DFT results

monoclinic In$_4$P$_2$AsSb (Cm) was studied in PET-OMat-S (machine-learned potential) (remark: without LO-TO splitting), where its maximum zone-center phonon frequency (no LO-TO splitting) equals 288 cm^-1.

Within vdW-DF-cx, the orthorhombic Fe$_5$CoNi$_2$(010) surface (Cmm2) (thickness t = 3.8 Å) is found to have a total magnetic moment per atom of 2.1 μ_B/atom.

When InS (Pnnm) is measured, the volume is 23.29 Å³/atom (diffraction). Within PBE+D3(BJ), rhombohedral InS (R3m) is found to have a volume per atom of 26 Å³/atom.

monoclinic Sc$_2$TiSiO$_7$ (Cm) was studied in DFT (PBEsol), where its volume per atom equals 12 Å³/atom.

The (100) surface of TaWN2 (Imm2) (4.4 Å film) was studied in DFT (PBEsol), where its mean density of states in a window of roughly ±0.2 eV centred on E$_F$ equals 0.890 states/eV per atom.

Within DFT-LDA, a (0001)-oriented film of Cu (approximately 10 Å thick, with Au on the outermost Cu sites) is found to have a mean density of states in a window of roughly ±0.2 eV centred on E$_F$ of 0.306 states/eV per atom.

Within DFT (PBEsol), a Zr substitutional on Hf in hexagonal HfMoN$_2$ (P$\bar{6}$m2) (dopant: Zr, 11.1%) (remark: doubtful: differences from other cells or methods may come from unequal k-meshes, smearings or other settings) is found to have a mean density of states in a window of roughly ±0.4 eV centred on E$_F$ of 0.542 states/eV per atom.

the tetragonal Zr$_4$CoAu(100) surface (I422) (thickness t = 10.0 Å) was studied in DFT (PBE), where its surface energy γ equals 1.7 J m-2.

An atomically thin sheet of Pb$_2$SeS was studied in DFT (PBEsol), where its ionization potential (IP) equals 4.4 eV.

orthorhombic Au$_4$In$_7$Sb (Amm2) was studied in LAK, where its mean density of states in a window of roughly ±0.4 eV centred on E$_F$ equals 0.317 states/eV per atom.

Neutral interstitial Sn in rock-salt SnSe (Fm$\bar{3}$m) (Se-rich limit, 32-atom supercell) was studied in PET-MAD-S 1.6 (machine-learned potential), where its formation enthalpy equals 2.6 eV.

Within DFT (PBEsol), an Au substitutional on Cd in B1 CdS (1 of 16 replaced) (remark: doubtful: the moment doesn't fit the electron count, so bands are partly filled on this k-mesh) is found to have a net spin magnetization integrated over the cell of 0.852 μB and a largest single-site spin moment (m$_{max}$) of 0.211 μB.

Within r2SCAN meta-GGA, a neutral O interstitial in L10 NiFe (P4/mmm) (32-atom cell) (remark: doubtful) is found to have a net spin magnetization integrated over the cell of 55.91 μB.

Within LAK, the (110) surface of zinc-blende BP (F-43m) (8.0 Å film) is found to have a CBM depth below vacuum of 5.0 eV.

Within DFT (PBE), a neutral O vacancy in rutile VO2 (P42/mnm) (24-atom cell, V-rich) (remark: doubtful: it includes the strain energy of another functional's geometry) is found to have a formation enthalpy of 0.3 eV.

Within EAM (force field), tetragonal FeCo$_4$ (I4/mmm) is found to have a C$_{44}$ of 100.2 GPa, a VRH Poisson's ratio of 0.354, a longitudinal wave speed c$_L$ in a polycrystal of 5.205 km s⁻¹, an isotropic aggregate V$_S$ of 2.471 km s⁻¹ and a θ$_D$^el of 369.6 K.